Simulation summary

tetragonal B2NAs [P-4m2], ε_biax = -0.5% in the (110) plane; GGA-PBEsol; computed band gap E_g 0.0 eV
In2AlPAs2 [Imm2]; r²SCAN+D3(BJ)-ATM+SOC; computed band gap E_g 0.8 eV
trigonal Zn6SeS2Te3 [P31m]; HSEsol; computed band gap E_g 1.2 eV
orthorhombic CuK2Sb [Cmcm], ε_biax = +1% in the (001) plane; GGA-PBEsol; computed band gap E_g 1.1 eV
Pb2TiRuO6 [Pmm2], on the lattice of Ba2TiRuO6; DFT-LDA; computed band gap E_g 0.0 eV
SnGe7 [I-42m]; GGA-PBEsol; computed band gap E_g 0.0 eV [experiment: SnGe7 (alloy, Fd-3m): band gap = 0.44 eV (film, 295 K, micro-photoluminescence peak of the direct band-edge emission)]
cubic Zn2NaKF6 [Fm-3m], under uniaxial strain of -3% in the [001] direction; HSE06@PBE; computed band gap E_g 5.8 eV
antiperovskite ZnCNi3; WC; computed band gap E_g 0.0 eV
HfZr3O8 [Cm]; GGA-PBEsol; computed band gap E_g 4.5 eV
monoclinic PtZrSe4 [P2/m], in the TiPtSe4 lattice; DFT-LDA; computed band gap E_g 0.0 eV
tetragonal ZnSiP2 [I-42d], in the ZnSiAs2 lattice; GGA-PBEsol; computed band gap E_g 1.4 eV [experiment: unstrained ZnSiP2 (chalcopyrite, I-42d): band gap = 2.07 eV (298 K, pseudodirect, possibly indirect)]
orthorhombic ordered GeS0.25Se0.75 [Pmm2], under 3 GPa; B3PW91; computed band gap E_g 1.1 eV [experiment: GeS0.25Se0.75 (alloy, Pnma): band gap = 1.27 eV (nanostructure, diffuse reflectance)]